DFT results

Task: estimate the HSEsol result for GeSi$_2$C$_3$ (#186) (-2.4% biaxial strain parallel to (11$\bar{2}$0)).
Answer: theoretical smallest direct gap 4.168 eV

Q: What does HSE06@PBE give for SiO$_2$ (#180)?
A: The theoretical smallest direct gap is 7.641 eV.
Experiment gives SiO2 (P42/mnm) an optical gap of 8.75 eV (single crystal, 290 K, optical absorption threshold).

Q: What does HSE give for a 2D sheet of SnHfS$_2$Se$_2$?
A: The theoretical smallest direct gap is 1.182 eV.

Task: estimate the LDA (VWN) result for FeOCl-type ZrNCl.
Answer: theoretical smallest direct gap 1.758 eV
As measured, ZrNCl (R-3m) has a smallest direct gap of 3.4 eV (at an unstated temperature, by optical absorption).

Q: What does HSE06@PBE give for Li$_2$ZnCdP$_2$ (#115)?
A: The theoretical smallest direct gap is 1.734 eV.

Task: estimate the GW (G₀W₀@LDA) result for cubic BaZrO$_3$ (#221) (-1% biaxial strain parallel to (110)).
Answer: theoretical smallest direct gap 5.046 eV
In the lab, unstrained BaZrO3 (cubic perovskite, Pm-3m) shows a smallest direct gap of 4.89 eV (UV-visible transmittance).

Task: estimate the HSE03 result for KBiHf2O6 (P4/mmm).
Answer: theoretical smallest direct gap 3.941 eV

Q: What does HSE06@PBE give for Au2PbS3 (Cc) (+1% uniaxial strain along [010])?
A: The theoretical smallest direct gap is 0.814 eV.

Q: What does HSE give for GaAl$_2$P$_3$ (#156) (lattice parameters set to InAl$_2$P$_3$ values)?
A: The theoretical smallest direct gap is 2.568 eV.

Task: estimate the PBE0 result for berthierite (FeSb$_2$S$_4$) (-2.4% biaxial strain parallel to (001)).
Answer: theoretical smallest direct gap 2.890 eV

Task: estimate the GGA-PBE result for LuTaO4 (P2/c) (+1.5% uniaxial strain along [100], other dimensions held).
Answer: theoretical smallest direct gap 4.360 eV

Q: What does DFT-LDA give for β-K$_2$Hg$_3$Ge$_2$S$_8$ (uniaxial [100] strain of -3%)?
A: The theoretical smallest direct gap is 1.912 eV.

Q: What does HSE06@PBE give for ZrGe3O8 (C222)?
A: The theoretical smallest direct gap is 3.943 eV.

Q: What does PBE0@PBE give for ordered Mg$_{0.5}$Zn$_{0.5}$O (#166) (-3% biaxial strain parallel to (0001))?
A: The theoretical smallest direct gap is 5.780 eV.
Measurements on Mg0.5Zn0.5O (alloy, P63mc) find a band gap of 4.5 eV (film).

Task: estimate the GGA-PBE result for ordered Sc$_{0.8}$Al$_{0.2}$N (#166) (uniaxial [11$\bar{2}$0] strain of -1.5%, laterally clamped).
Answer: theoretical smallest direct gap 1.194 eV

Task: estimate the HSE result for Al$_5$InN$_6$ (#157) (+3% biaxial strain parallel to (0001)).
Answer: theoretical smallest direct gap 3.705 eV